Formula	Space group	Theory	Result	observed
tetragonal titanium dodecaberyllide	-	revPBE+D3	a-axis lattice constant 7.088 Å; c 4.011 Å	a = 7.376, c = 4.2 Å (powder, 303 K, X-ray diffraction)
Cs₂Ba₃P₄O₁₄	P2₁2₁2₁	vdW-DF-cx	a-axis lattice constant 8.986 Å; b-axis lattice constant 9.552 Å; c 18.739 Å	a = 9.017, b = 9.606, c = 18.689 Å (296 K, diffraction, on the paper's own axes)
1T-ferrous iodide	-	optB88-vdW	a-axis lattice constant 4.007 Å; c 6.686 Å	a = 4.048, c = 6.764 Å (CdI2 type)
chalcopyrite zinc tin diarsenide	I4̄2d	BEEF-vdW	a-axis lattice constant 5.984 Å; c 12.008 Å	a = 5.851, c = 11.704 Å (chalcopyrite, 298 K)
TiAg₂Cs₂S₄	P4₂/mcm	revTPSS	a-axis lattice constant 6.022 Å; c 13.771 Å	a = 6.024, c = 13.566 Å (153 K, X-ray diffraction)
Pt5Se4	P21/c	r²SCAN+D3	a-axis lattice constant 6.596 Å; b-axis lattice constant 4.620 Å; c 11.145 Å; unit-cell angle β 101.57 °	a = 6.584, b = 4.602, c = 11.1 Å (single crystal, X-ray diffraction, on the paper's own axes)
hcp gadolinium metal	P6₃/mmc	DFT (PBEsol)	a-axis lattice constant 3.539 Å; c 5.651 Å	a = 3.634, c = 5.781 Å (hcp)
Pb₃Zr₅	P6₃/mcm	LAK	a-axis lattice constant 8.755 Å; c 5.963 Å	a = 8.529, c = 5.864 Å (D8_8)
NiLa₃	Pnma	optB86b-vdW	a-axis lattice constant 7.081 Å; b-axis lattice constant 10.084 Å; c 6.519 Å	-
orthorhombic neodymium ferrite	-	LAK	a-axis lattice constant 5.664 Å; b-axis lattice constant 7.848 Å; c 5.489 Å	a = 5.584, b = 7.764, c = 5.453 Å (powder XRD, on the paper's own axes)
perovskite potassium cobalt trifluoride	Pm3̄m	HSE06 hybrid DFT	a-axis lattice constant 4.085 Å	a = 4.08 Å (E2_1 (perovskite type))
Pb7O4(BO3)Br3	C2/c	HSE06 hybrid DFT	a-axis lattice constant 16.397 Å; b-axis lattice constant 8.897 Å; c 21.978 Å; unit-cell angle β 98.11 °	-
dipotassium magnesium dicarbonate	R3̄m	rVV10	a-axis lattice constant 5.185 Å; c 17.160 Å	a = 5.155, c = 17.31 Å (298 K, synchrotron powder XRD)
trinickel boride	Pnma	BEEF-vdW	a-axis lattice constant 5.212 Å; b-axis lattice constant 6.675 Å; c 4.419 Å	a = 5.227, b = 6.613, c = 4.39 Å (powder XRD, on the paper's own axes)
CsPbI2Br	Pnma	HSEsol	a-axis lattice constant 8.944 Å; b-axis lattice constant 11.553 Å; c 8.518 Å	-
BGSe	Pc	DFT (PBE)	a-axis lattice constant 7.761 Å; b-axis lattice constant 6.672 Å; c 15.063 Å; unit-cell angle β 120.88 °	a = 7.625, b = 6.511, c = 14.702 Å (X-ray diffraction, on the paper's own axes)
FeSi-type OsSi	P213	DFT (PBE)	a-axis lattice constant 4.789 Å	a = 4.729 Å (cubic)
V₄AlS₈	F4̄3m	DFT (PBE)	a-axis lattice constant 9.717 Å	a = 9.656 Å (X-ray powder diffraction)
spinel cadmium dichromium tetraoxide	-	rev-vdW-DF2	a-axis lattice constant 8.617 Å	a = 8.6 Å (H1_1 (spinel type), diffraction)
AlB2-type terbium diboride	-	r²SCAN+D4	a-axis lattice constant 3.293 Å; c 3.888 Å	a = 3.29, c = 3.878 Å (AlB2 type)
Heusler SnCuRh₂	Fm3̄m	r2SCAN meta-GGA	a-axis lattice constant 6.156 Å	a = 6.146 Å (L21 Heusler, powder, 298 K)
Ga₃Ce₃Ge₂O₁₀S₃	P6̄2c	rev-vdW-DF2	a-axis lattice constant 10.133 Å; c 7.386 Å	-
monoclinic dicopper tin trisulfide	-	PBE+D3	a-axis lattice constant 6.614 Å; b-axis lattice constant 11.457 Å; c 6.640 Å; unit-cell angle β 109.71 °	a = 6.653, b = 11.537, c = 6.665 Å (single crystal, single-crystal X-ray diffraction, on the paper's own axes)
rock-salt hafnium monocarbide	Fm3̄m	DFT-LDA	a-axis lattice constant 4.573 Å	a = 4.638 Å (fcc)
BiBa₆B₃S₁₂	P2₁/c	vdW-DF2	a-axis lattice constant 13.304 Å; b-axis lattice constant 21.652 Å; c 8.729 Å; unit-cell angle β 102.15 °	-
chalcopyrite cadmium tin diarsenide	-	r²SCAN+rVV10	a-axis lattice constant 6.116 Å; c 11.964 Å	a = 6.099, c = 11.926 Å (chalcopyrite, powder XRD)
pyrophanite (manganese(II) titanate)	-	HSEsol	a-axis lattice constant 5.082 Å; c 14.139 Å	a = 5.137 Å (ilmenite, 298 K)
potassium tetrasilicate wadeite	-	LAK	a-axis lattice constant 6.614 Å; c 9.527 Å	a = 6.612, c = 9.51 Å (diffraction)
orthorhombic trichromium dicarbide	-	r2SCAN meta-GGA	a-axis lattice constant 5.545 Å; b-axis lattice constant 2.794 Å; c 11.492 Å	a = 5.533, b = 2.829, c = 11.472 Å (diffraction, on the paper's own axes)
jalpaite CuAg₃S₂	-	revPBE+D3	a-axis lattice constant 8.028 Å; c 12.517 Å	a = 8.633, c = 11.743 Å (jalpaite)
Al₂₀V₂La	Fd3̄m	r²SCAN+D4	a-axis lattice constant 14.437 Å	a = 14.623 Å (293 K, diffraction)
chalcopyrite silver aluminum disulfide	-	r²SCANh	a-axis lattice constant 5.732 Å; c 10.334 Å	a = 5.707, c = 10.28 Å (chalcopyrite, 298 K)